Calculations on sodium orthovanadate in No. 161 with r2SCAN yield a formation energy of -2.32 eV atom⁻¹. Experiment gives Na3VO4 (phase not stated) a formation enthalpy of -1763.5 kJ/mol (298 K).
With the study of doping limits (r2SCAN, against HSE06's band edges), we obtain for BaCdO2 in No. 62 a p-type Fermi-level pinning energy above the valence-band maximum of 0.40 eV and an n-type doping limit (E_CBM − EF) of -0.59 eV.
Calculations on cerium nickel borocarbide in No. 139 with r2SCAN yield a formation energy of -0.51 eV atom⁻¹.
With r2SCAN, we obtain for Sr3Be4N4Te in No. 140 a mass density of 4.41 g/cm³, an E_hull (compound itself excluded from the hull) of 28 meV per atom and an atomization energy per atom of 4.83 eV atom⁻¹.
With r2SCAN+rVV10, we obtain for EuMg2Sb2 in No. 164 a formation energy of -0.91 eV atom⁻¹.
With PBE, we obtain for CuZn3Te4 in No. 215 a mass density of 5.62 g/cm³, an E_hull (compound itself excluded from the hull) of 35 meV per atom, an atomization energy per atom of 2.40 eV atom⁻¹ and a Fermi-level density of states of 0.45 per eV per atom.
With r2SCAN, we obtain for LiPt in No. 187 a formation energy of -0.65 eV atom⁻¹.
Calculations on Ba2PtAg in No. 225 with r2SCAN yield a formation energy of -0.52 eV atom⁻¹.
With r2SCAN, we obtain for BaCu2O2 in No. 141 a formation energy of -1.50 eV atom⁻¹.
With HSE06, we obtain for Ga3AlO6 in Pna21 a calculated Eg of 4.74 eV. As measured, Al0.5Ga1.5O3 (alloy, monoclinic beta, C2/m) has a band gap of 5.15 eV (film, XPS energy loss onset).
With learned potential, on a structure that it relaxed and DFT didn't, we obtain for the (103) facet of NiCu2Zn3 in No. 123 a ΔE_H* (MLFF energy and relaxation, not DFT-relaxed) of -0.46 eV, a ML-potential ΔE_ads(CH3) on the ML-relaxed, not DFT-relaxed, structure of 0.77 eV and a H adsorption energy minus CH3 adsorption energy from a machine-learned potential (geometry optimised with that potential, not DFT) of -1.23 eV.
With r2SCAN, we obtain for Ba2Y2Pd3Pt in Pmm2 an average volume per atom of 26.8 Å³/atom.